Computed values

* Pd3SnGe2 (Pnma, #62): r²SCAN cell volume per atom 17.2 Å³ per atom
* AlSCl7 (Pc): r²SCAN+rVV10 cell volume per atom 27.1 Å³ per atom
* Tl12Si5O16 (I-43m, #217): r²SCAN cell volume per atom 18.7 Å³ per atom
* Sr3Bi4O13 (R3m): vdW-DF-cx cell volume per atom 16.6 Å³ per atom
* NaLa2SbO6 (P21/c): r²SCAN+U cell volume per atom 13.9 Å³ per atom
* CsSbTeSe (R3m): r²SCAN+rVV10 cell volume per atom 35.4 Å³ per atom
* Ce6RuTe2 (P-62m, #189): r²SCAN+rVV10 cell volume per atom 27.9 Å³ per atom
* Ti6C5 (P3112, #151): r²SCAN cell volume per atom 11.1 Å³ per atom
* Cd3(SH)S2Cl (C2/c, #15): r²SCAN cell volume per atom 24.4 Å³ per atom
* Li3SrCaPN4 (P21, #4): HSE cell volume per atom 12.1 Å³ per atom
* YCI (C2/m, #12): r²SCAN+rVV10 cell volume per atom 24.6 Å³ per atom [experimental value: volume = 24.03 Å³/atom (diffraction)]
* ThTiN2 (Cmcm, #63): r²SCAN cell volume per atom 14.8 Å³ per atom
* YBiO4 (I41/a): HSE06+D3 cell volume per atom 12.8 Å³ per atom
* distorted 1T-NbTe2: optB86b-vdW cell volume per atom 26.2 Å³ per atom [experimental value: volume = 26.20 Å³/atom (diffraction)]
* HgZn3Te4 (Pmc21, #26): r²SCAN+rVV10 cell volume per atom 29.6 Å³ per atom
* MgHgO2 (R-3m, #166): HSE cell volume per atom 13.4 Å³ per atom